First-principles data

Zr2NiZnAl2 (C2/m, monoclinic), -3% biaxial strain in the (001) plane by r2SCAN → calculated band gap 0.0 eV
TlAlO2 (Fd-3m, cubic), on the lattice of CsAlO2 by HSE06@PBE → calculated band gap 3.5 eV
AgInAsCl (P3m1, trigonal), -2% biaxial strain in the (0001) plane by r2SCAN → calculated band gap 0.7 eV
Ge2SeS (Pmc21), -1.2% biaxial strain in the (001) plane by HSE06@PBE → calculated band gap 1.2 eV; vs observed: unstrained Ge2SeS (alloy, Pnma): band gap 1.28 eV (optical absorption)
W2S3Se (Pmm2, orthorhombic) by GW (G₀W₀@PBE) → calculated band gap 1.4 eV
Mo2SSe3, sheet by HSE06@PBE → calculated band gap 1.9 eV
TiPtS4 (P2/m, monoclinic), on the lattice of TiPtSe4 by r2SCAN → calculated band gap 0.4 eV
H2CoO2 (C2/m) by rVV10 → calculated band gap 0.4 eV
cubic perovskite barium titanate, started as Pmmm by HSE06 → calculated band gap 3.2 eV; vs observed: band gap 3.41 eV (thermal gap from high-temperature equilibrium conductivity (above 600 C), conductivity minimum vs PO2)
hexagonal diamond silicon (P6_3/mmc, hexagonal) by r2SCAN → calculated band gap 0.6 eV; vs observed: band gap 1.2 eV (4-layer polytype, optical transmission)
MgZn5O6 (Cm, monoclinic), -2.25% biaxial strain in the (001) plane by HSE06@PBE → calculated band gap 2.8 eV
Ti6BiSb (P-6m2, hexagonal) by rSCAN → calculated band gap 0.0 eV